1. monoclinic Bi2Sn3In3Cu4 in Cm, No. 8: DFT (r2SCAN) atomic volume 22.7 Å³ per atom
2. tetragonal Ba2SbH in P4/nmm, No. 129: DFT (r2SCAN) atomic volume 32.3 Å³ per atom
3. tetragonal La4Ac2O8IBr in I4/mmm, No. 139: hybrid DFT (HSE06) atomic volume 21.4 Å³ per atom
4. cubic NiMoTiHf in F-43m, No. 216: DFT-PBEsol atomic volume 15.3 Å³ per atom
5. orthorhombic NiBaO2 in Cmcm, No. 63: rigid-ion Morse (force field) (remark: doubtful: it relaxed to a cell whose proportions differ from the given one's by over 8%) atomic volume 17.2 Å³ per atom; vs observed: volume 15.66 Å³/atom (diffraction)
6. orthorhombic tungsten digermanide in Pnma, No. 62: DFT-PBEsol atomic volume 15.6 Å³ per atom
7. V2Pt3 in I4/mmm: DFT-PBEsol atomic volume 14.0 Å³ per atom
8. monoclinic Ni2Ti3Zr2 in C2/m, No. 12: DFT-PBEsol atomic volume 16.5 Å³ per atom
9. cubic CuBe in Pm-3m, No. 221: PET-OMAD-S (machine-learned potential) atomic volume 9.5 Å³ per atom; vs observed: volume 9.82 Å³/atom (diffraction)
10. monoclinic In4SiGeO2 in C2, No. 5: DFT (r2SCAN) atomic volume 21.5 Å³ per atom
11. triclinic MgGaZn2 in P-1, No. 2: PET-OMAD-S (machine-learned potential) (remark: doubtful) atomic volume 16.3 Å³ per atom
12. trigonal ThLi2Br6 in P-31m, No. 162: r2SCAN+rVV10+SOC atomic volume 29.2 Å³ per atom
13. rhombohedral Al3Cu4 in R3m, No. 160: EAM (force field) atomic volume 13.1 Å³ per atom
14. rhombohedral Bi3Rh4PS4 in R3, No. 146: MACE-MPA-0+D3(BJ) (machine-learned potential) atomic volume 18.3 Å³ per atom
15. TiMo8 in C2/m: EAM (force field) atomic volume 15.8 Å³ per atom
16. rhombohedral silver(I) phosphate in R3c, No. 161: hybrid DFT (HSE06) (remark: doubtful) atomic volume 13.9 Å³ per atom; vs observed: Ag3PO4 (P-43n): volume 13.68 Å³/atom (diffraction)
17. tetragonal Zn2Rh4MgGe in P4/mmm, No. 123: hybrid DFT (HSE06) atomic volume 13.6 Å³ per atom
18. ZrNiSi in I4/mmm: rMS-RPBEl atomic volume 15.1 Å³ per atom
19. orthorhombic PdRa2O3 in Immm, No. 71: hybrid DFT (HSE06) atomic volume 18.7 Å³ per atom
20. orthorhombic Ni3CoTi4 in Amm2, No. 38: r2SCAN+rVV10 atomic volume 13.2 Å³ per atom
21. monoclinic Al4Pt2Ir in C2/m, No. 12: DFT-PBEsol atomic volume 15.1 Å³ per atom
22. Ni2Cu7 in P-31m: r2SCAN+rVV10 atomic volume 11.0 Å³ per atom
23. monoclinic SnY2Te4 in C2/m, No. 12: DFT-PBEsol atomic volume 34.2 Å³ per atom
24. monoclinic Mg3SeTe2 in Cm, No. 8: rMS-RPBEl atomic volume 32.2 Å³ per atom
25. orthorhombic Nb2HfB4 in Immm, No. 71: PET-OMat-S (machine-learned potential) atomic volume 10.9 Å³ per atom
26. orthorhombic Hg4CdS2Se3 in Imm2, No. 44: DFT (r2SCAN) atomic volume 28.0 Å³ per atom
27. monoclinic Mg8SiGe3O16 in Pm, No. 6: DFT-PBEsol atomic volume 10.8 Å³ per atom
28. tetragonal AlNi6Ta in P4/mmm, No. 123: PET-OMat-S (machine-learned potential) atomic volume 11.8 Å³ per atom
29. tetragonal CuMgBa in P4/nmm, No. 129: DFT-PBEsol atomic volume 28.3 Å³ per atom
30. trigonal Al2Rh2Ge in P-3m1, No. 164: hybrid DFT (HSE06) atomic volume 15.2 Å³ per atom
31. monoclinic Ag2KCs3SbAs in Pm, No. 6: MACE-MPA-0 (machine-learned potential) atomic volume 39.0 Å³ per atom
32. monoclinic Sr2SCl2 in C2/m, No. 12: HSE06+D3(BJ) atomic volume 28.5 Å³ per atom